Simulation summary

Compound & Space group & Case & Method & Remark & Result & measured \\
\hline
NaB₂F₇ & C2/c, No. 15 & - & r²SCAN+rVV10 & - & frequency of the lowest Γ-point optical mode 30 cm⁻¹; highest optical phonon frequency for q → 0 including the nonanalytic term 1307 cm⁻¹ & - \\
LiMgF₃ & R3c, No. 161 & - & r²SCAN & - & optical permittivity ε_opt 1.95; lowest optical phonon frequency 167 cm⁻¹; highest optical phonon frequency for q → 0 including the nonanalytic term 644 cm⁻¹; 1/ε_∞ − 1/ε_0 0.365 & - \\
SrPtTl₂ & Cmcm, No. 63 & - & PBEsol & - & Allen–Dynes logarithmic average frequency 6.8 meV; λ_L (clean limit) 54 nm; clean-limit coherence length 1028 nm; λ⟨ω²⟩ 36 meV² & - \\
PbZrS₃ & Pnma, No. 62 & temperature: 300 & Boltzmann equation in r²SCAN & - & r2SCAN BTE lattice thermal conductivity at 300 K, averaged over x, y and z 1.20 W m-1 K-1 & - \\
vacancy-ordered double perovskite Rb2TeCl6 & Fm-3m & - & vdW-DF-cx & - & V/N 30 A^3/atom & volume 29.66 Å³/atom (diffraction) \\
Li₂AuIn₂ & I4₁/amd, No. 141 & - & r²SCAN & - & total magnetic moment per atom 0.0 μB per atom & - \\
TiBr₂F₂ & I4/mmm, No. 139 & - & r²SCAN+D4 & - & V/N 23 A^3/atom & - \\
Ca₇Mg₅Te₄O₂₄ & P1, No. 1 & - & r²SCAN & - & ΔH_f -2.5 eV/atom & - \\
Li2MoO4 & I-4 & - & r²SCAN & - & total magnetic moment per atom 0.0 μB per atom & - \\
demicheleite-(Cl) (BiSCl) & Pnma, No. 62 & - & r²SCAN+rVV10 & - & crystal density 6.32 g/cm³; E_coh per atom 3.11 eV/atom & density 6.04 g/cm³ (298 K, X-ray) \\
Ti3N2H & Immm & - & r²SCAN & - & V/N 9 A^3/atom & - \\
CaC₆ & P6/mmm, No. 191 & - & r²SCAN & - & calculated band gap 0.0 eV & CaC6 (R-3m): band gap 0 eV (a metal, no gap) \\
PbMgGe₂O₆ & C2/c, No. 15 & temperature: 300 & Boltzmann equation in r²SCAN & - & r2SCAN BTE lattice thermal conductivity at 300 K, averaged over x, y and z 3.29 W m-1 K-1; r2SCAN BTE phonon thermal conductivity κ_ph in the direction of poorest heat conduction at 300 K 2.91 W m-1 K-1; highest-to-lowest directional ratio of lattice thermal conductivity κ_l at 300 K obtained by solving the BTE with r2SCAN force constants 1.26 & - \\
NaInTe₂ & R3̄m, No. 166 & - & HSE06 & - & calculated band gap 0.5 eV & - \\
BaSi₃ & P2₁/m, No. 11 & - & r²SCAN+rVV10, from the Fermi surface & - & ⟨ħω_p⟩ 3.23 eV & - \\
DyNiSb & F4̄3m, No. 216 & - & Boltzmann equation in r²SCAN & - & off-diagonal share of the lattice thermal conductivity at 300 K from r2SCAN Boltzmann transport 1 %; Tr(κ_L)/3 (r2SCAN, T = 300 K) 9.32 W m-1 K-1; highest-to-lowest directional ratio of lattice thermal conductivity κ_l at 300 K obtained by solving the BTE with r2SCAN force constants 1.00; r2SCAN BTE phonon thermal conductivity κ_ph in the direction of poorest heat conduction at 300 K 9.32 W m-1 K-1; average phonon linewidth-to-frequency ratio at 300 K from the Boltzmann transport equation with r2SCAN 1.0 % & - \\
VCo & P4/mmm & no spin & r²SCAN & - & crystal density 8.00 g/cm³; E_coh per atom 4.72 eV/atom; Fermi-level density of states 1.08 per eV per atom & - \\
K₄BeAs₂ & R3̄m, No. 166 & - & r²SCAN+rVV10 & - & V/N 34 A^3/atom & volume 34.33 Å³/atom (diffraction) \\
KTa(BO₃)₂ & R3̄, No. 148 & temperature: 300 & r²SCAN & - & lattice thermal conductivity along the most conductive direction at 300 K (BTE, r2SCAN) 4.36 W m-1 K-1; κ_L (avg., isotopically pure, 300 K, r2SCAN-BTE) 3.27 W m-1 K-1; four-phonon contribution to the total scattering rate of heat-carrying phonons at 300 K (BTE, r2SCAN) 20 %; mean free path above which phonons carry half of the heat at 300 K (Boltzmann transport, r²SCAN) 12.2 nm & - \\
thortveitite-type In₂Si₂O₇ & - & - & r²SCAN & - & m_e* 0.39 m_0 & - \\
scheelite-type AgReO₄ & - & - & r²SCAN & - & V/N 14 A^3/atom & volume 14.18 Å³/atom (297 K, diffraction) \\
LaIO₄ & Cc, No. 9 & - & r²SCAN+rVV10 & without LO-TO splitting & top zone-centre optical mode 808 cm⁻¹ & - \\
BaCaBe₄As₄ & P3̄m1, No. 164 & temperature: 300, grain: 50 & r²SCAN+rVV10 & - & lattice thermal conductivity along the most conductive direction at 300 K (BTE, r2SCAN) 13.27 W m-1 K-1; κ_L (avg., isotopically pure, 300 K, r2SCAN-BTE) 10.15 W m-1 K-1; four-phonon contribution to the total scattering rate of heat-carrying phonons at 300 K (BTE, r2SCAN) 10 %; mean free path above which phonons carry half of the heat at 300 K (Boltzmann transport, r²SCAN) 24.9 nm; r²SCAN+vdW ratio κ_ph(50 nm grains)/κ_ph(bulk) at 300 K 58 % & - \\
CaSnP₂Se₆ & Pc, No. 7 & - & r²SCAN & - & ΔH_f -0.7 eV/atom & - \\
OsAlB & Cmcm, No. 63 & - & r²SCAN & - & ΔH_f 0.0 eV/atom & - \\
NaNbO₂(OH)₂ & Pc, No. 7 & - & an optimally tuned hybrid (PBE-based, with a spin-orbit correction) & - & calculated band gap indirectness (E_dir − E_g) from the optimally tuned hybrid 0.00 eV & - \\
RbBaCuZrO₄ & P4/nmm, No. 129 & - & r²SCAN & - & total magnetic moment per atom 0.0 μB per atom & - \\
Ca₄PH₃I₂ & R3̄m, No. 166 & - & r²SCAN & - & ΔH_f -1.2 eV/atom & - \\
HgSc₂S₄ & Fd3̄m, No. 227 & - & r²SCAN & - & crystal density 4.43 g/cm³; formation energy with respect to competing phases -8 meV atom⁻¹; E_coh per atom 4.55 eV/atom & - \\
BaPdBi₂ & Cmcm, No. 63 & - & r²SCAN+rVV10 & - & ΔH_f -0.8 eV/atom & - \\
Cd(SeCN)₂ & P2₁/c, No. 14 & - & r²SCAN, of the electrons alone, at long wavelengths & - & refractive index 1.939; birefringence δ 0.289 & - \\
KNi₂As₂ & I4/mmm, No. 139 & wavelength: 633, thickness: 10 & PBEsol & - & average C_abs/V of a small sphere in water (λ = 400–700 nm) 26.4 μm² per μm³; average C_abs/V of a small sphere in water (λ = 700–1350 nm) 10.7 μm² per μm³; average interband ε_2 from 800 to 2500 nm 9.5 & - \\